Formula  Space group  System  expt.  Method  Remark  Result
Al₄AsPSb₂  P-42m  -  -  r2SCAN+D3(BJ)  -  hole mass (harmonic mean over directions) 0.247 m_e; energy of mixing from Al2AsSb and Al2PSb in the P-4m2 structure 1.027 meV/atom
NaNCO  R3m  (11-20) facet, 6.9 Å thin film  -  r2SCAN meta-GGA  -  mean distance to the nearest neighbour 1.481 Å; distance between the film's outermost nuclei 5.545 Å; shortest distance between two atoms 1.186 Å
GdRuPdSi2  I-4m2  -  -  r2SCAN meta-GGA  -  calculated band gap 0.0 eV
CaS  R-3m  P substituting for S, under +1.2% of biaxial strain in the (111) plane, 1 in 16  -  GGA-PBEsol  doubtful: it includes the strain energy of another functional's geometry  substitution energy 3.6 eV
ScAl₄GaN₆  Cm  -  -  GGA-PBEsol  -  energy of mixing from Sc5GaN6 and Al5GaN6 in the C2/m structure 52.75 meV/atom
HfZrBr₈  P2  -  -  r2SCAN+D3(BJ)  doubtful  hole mass (harmonic mean over directions) 1.386 m_e
Zr₂Mo₂C₃Si  P6₃mc  Sc_Zr defect (6-fold site), Sc doping level: 8.33%  -  GGA-PBEsol  -  density of states within about 0.4 eV of the Fermi level 0.372 states/eV per atom
Si₂N₂O  Cmc2₁  Ge_N defect, substituted fraction x = 1/16  -  GGA-PBEsol  doubtful: it includes the strain energy of another functional's geometry  substitution energy 6.9 eV
FeO  P4₂/mmc  -  FeO (Fm-3m): ordered moment = 4.03 μB (for Fe, for the composition Fe₀.₉₉O, at 8 K, by neutron diffraction, on a powder)  GGA-PBEsol  not the ground state  density of states at the Fermi level 0.914 states/eV per atom; spin polarisation near the Fermi level -69.30 %; largest spin moment on one atom 2.093 μB
LiAg  -  (110) film, about 13 Å thick  -  GGA-PBE  doubtful  density of states within about 0.2 eV of the Fermi level 0.320 states/eV per atom
ε-GaTe  -  ultrathin sheet, layer count 2  -  DFT-LDA  -  cleavage energy 0.2 J/m²
PdSi  P2₁3  (001) facet, 4.9 Å thin film  -  GGA-PBEsol  -  work function 4.8 eV